SbSe₅ (#10) by LDA → V/N 23 Å³ per atom
MgNa₂STe₂Zn (#8) by r2SCAN (remark: without LO-TO splitting) → highest-frequency Γ mode without LO–TO splitting 377 cm^-1
CdCl₄Hg₃Tl₄ (#121) by HSE06 → density of electronic states g(E) within roughly 0.4 eV on either side of the Fermi level 0.077 states/eV per atom, enthalpy of mixing ΔH_mix from the P4/nmm end members HgTlCl and CdTlCl 0.471 meV atom⁻¹
AlBr₄Cl₂Lu (#5) by LDA → average electron effective mass 0.63 m0
AgAlSnSe4 (I-4) by r2SCAN → V/N 27 Å³ per atom
NiO (#166) by HISS → V/N 9 Å³ per atom [experiment: NiO (Fm-3m): volume 9.11 Å³/atom (diffraction)]
GaB3As3Sb (P3m1) by PET-OMAD-S (machine-learned potential) (remark: without LO-TO splitting) → highest-frequency Γ mode without LO–TO splitting 643 cm^-1
HfAu4Ga (Cmmm) by PET-MAD-S 1.6 (machine-learned potential) → lowest q = 0 optical phonon frequency ν_opt (minus sign if imaginary) 32.41 cm^-1
Li2PbGeTe2SSe (Cm) by r2SCAN → V/N 27 Å³ per atom
IrV (#141) by LDA → density of electronic states g(E) within roughly 0.2 eV on either side of the Fermi level 1.005 states/eV per atom, average band velocity magnitude at E_F 3.339 10⁵ m/s
CsNaMoCl6 (P312), -2.4% biaxial strain in the (0001) plane by TASK → magnetic moment 0.2 μ_B/atom
H₂HfTe (#107) by GLLB-SC → harmonic mean of the directional hole effective masses 0.507 m0
Ag₂Br₆PTl (#148) by optPBE-vdW (remark: doubtful) → harmonic mean of the directional hole effective masses 0.553 m0
Mg₃RuSc₂ (#123) by r2SCAN → E_form -0.3 eV/atom
AtCl₃ (#36) by rVV10 (remark: doubtful: it relaxed to a cell whose proportions differ from the given one's by over 8%; without LO-TO splitting) → highest-frequency Γ mode without LO–TO splitting 291 cm^-1
GaS₆Sb₂Sc (#6) by PBEsol → E_form -0.7 eV/atom
AlGaN₄Sc₂ (#156) by LDA+SOC → lowest q = 0 optical phonon frequency ν_opt (minus sign if imaginary) 103.2 cm^-1
NiAs-type PdTe, uniaxial strain ∥ [0001]: -2.25%, transverse dimensions constant by r2SCAN → density of electronic states g(E) within roughly 0.2 eV on either side of the Fermi level 0.500 states/eV per atom, average band velocity magnitude at E_F 5.926 10⁵ m/s, E_strained − E_unstrained 5.292 meV atom⁻¹, uniaxial stress (tension positive) -3.643 GPa
PdGa2 (Fm-3m) by PBEsol → V/N 17 Å³ per atom
Au₂BrI (#113), uniaxial strain ε = -1% along [110] by DD-r2SCANH+SOC → theoretical minimum direct band gap 2.724 eV
K2ScTlI6 (R3) by PET-OMAD-S (machine-learned potential) → B_0 12 GPa
Nb4CP2N (P-3m1) by WC → theoretical bandgap 0.0 eV
Al₂SSe (#160) by LDA → V/N 22 Å³ per atom
Al₂CaPt₃ (#191) by r2SCAN+D3(BJ)-ATM (remark: doubtful) → density of electronic states g(E) within roughly 0.4 eV on either side of the Fermi level 0.246 states/eV per atom